DFT-r2SCAN run on CuBS2 (P63/m, no. 176) finished: net spin moment = 0.00 μB per atom
r2SCAN+rVV10 run on MgPNS2 (R-3, no. 148) finished: net spin moment = 0.00 μB per atom
r2SCAN+U+rVV10 run on CuFe5O8 (F-43m) finished: largest local moment = 3.93 μB, magnetisation μ_0M = 1.17 T, energy of the lowest non-ferromagnetic order relative to the ferromagnetic state = -125.5 meV per magnetic atom [measured: Cu0.5Fe2.5O4 (alloy, Fd-3m): saturation moment per atom 0.7143 μB (10 K, saturation magnetization)]
r2SCAN+rVV10 run on YH2IO6 (P21/c, no. 14) finished: formation enthalpy = -1.46 eV per atom